Tutton salt Rb2Mn(SO4)2·6H2O: theory against experiment

Volume. Calculations give 11.25 Å³/atom with r2SCAN+U. Experiment gives 11.34 Å³/atom (293 K, diffraction).

Density. Calculations give 2.5 g/cm³ with r2SCAN+U. In the lab it is 2.459 g/cm³ (293 K) and 2.49 g/cm³ (288 K).